First-principles data

crystal, space group, system, method, remark, longitudinal sound speed in the polycrystalline material [km/s], vt (polycrystal) [km/s], Debye characteristic temperature from elastic data [K], experiment
lead(II) oxide (PbO), "Fm-3m, cubic", -, r2SCAN, -, 3.842, 1.973, 252.1, -
Ga6P4SbAs, "C222, orthorhombic", -, r2SCAN, -, 5.581, 3.298, 388.5, -
InCr3, "Pm-3n, cubic", -, BEEF-vdW, doubtful: the cell is unstable against strain in DFT, 5.580, 2.513, 351.5, -
ScMnSb2, "P-3m1, trigonal", -, r2SCAN, -, 4.259, 2.403, 276.8, -
NiCo2Fe4Mn, "I4/mmm, tetragonal", -, r2SCAN, -, 6.142, 3.406, 498.9, -
Pt2Ta, "Fd-3m, cubic", -, EAM (force field), -, 3.617, 1.517, 199.4, -
vacancy-ordered double perovskite rubidium hexachlorostannate, -, lattice parameters set to Cs2SnCl6 values, PET-OMat-S (machine-learned potential), -, 1.792, 1.112, 112.0, -
GaPdV6, "Pm-3, cubic", -, MACE-MPA-0 (machine-learned potential), -, 5.240, 2.550, 356.5, -
Mn4N, Pm-3m, -, SevenNet-0 (machine-learned potential), -, 6.649, 2.876, 441.7, -
gamma′-trinickel aluminide, "Pm-3m, cubic", -, EAM (force field), -, 6.045, 3.050, 457.4, "Debye temperature 462 K (from elastic constants, from measured elastic constants)"
Mg7Pd3, "Im-3m, cubic", -, PET-OMat-S (machine-learned potential), -, 4.521, 2.122, 260.6, -
AlCu3Ti2, "Cmmm, orthorhombic", -, PBEsol, -, 5.693, 2.755, 386.1, -
RuLa3Si, "Pm-3m, cubic", -, PET-OMAD-S (machine-learned potential), -, 3.406, 1.420, 153.2, -
Bi3Sc4Se, "Pm-3m, cubic", ordered Immm structure with 50% unlike-atom pairs, PBEsol, -, 3.999, 2.241, 254.7, -
Mn2Sc, "Fd-3m, cubic", lattice parameters set to ScOs2 values, MACE-MPA-0 (machine-learned potential), -, 4.128, 2.745, 348.6, -
NaSrGeNbO6, "F-43m, cubic", -, MACE-MPA-0 (machine-learned potential), -, 7.838, 4.570, 659.4, -
CoTaSi, "F-43m, cubic", -, SevenNet-l3i5 (machine-learned potential), -, 4.689, 1.806, 246.7, -
TaNiCo4, F-43m, -, MACE-MPA-0 (machine-learned potential), -, 5.889, 2.932, 427.0, -
Heusler FeCo2Ge, "Fm-3m, cubic", -, PET-OMat-S (machine-learned potential), -, 5.388, 2.694, 395.3, -
MgMnNb6, "Pm-3, cubic", -, PBEsol, -, 5.670, 2.752, 359.9, -
CrVB4, "Pmma, orthorhombic", lattice parameters set to VWB4 values, PBEsol, -, 9.315, 5.963, 966.8, -
ZrRuOsAl, F-43m, -, MACE-MPA-0 (machine-learned potential), -, 5.710, 3.088, 408.9, -
SnP2, "Pa-3, cubic", -, SevenNet-0 (machine-learned potential), -, 4.158, 2.089, 249.9, -
AlB2-type manganese diboride, "P6/mmm, hexagonal", -, PBEsol, not the ground state, 9.631, 5.696, 967.2, "Debye temperature 632 K (calorimetric, low-temperature specific heat)"